Computed values

In2Ga2SSe3 (space group P3m1, #156), [11-20] axis strained by -3%, remaining dimensions unchanged by HSE -> calculated electronic band gap 1.48 eV
trigonal Te (space group P3221, #154) by PET-OMat-S+D3(BJ) (machine-learned potential) -> cell volume per atom 32.7 Å³ per atom; vs measured: volume = 33.99 Å³/atom (diffraction)
V3NbC3Si (space group Immm, #71) by PET-OMAD-S (machine-learned potential) -> bulk modulus B0 230 GPa
WC (space group Cmcm) by LAK -> DOS near EF (about ±0.2 eV) 0.391 states/eV per atom, mean carrier speed at the Fermi energy 7.702 10⁵ m/s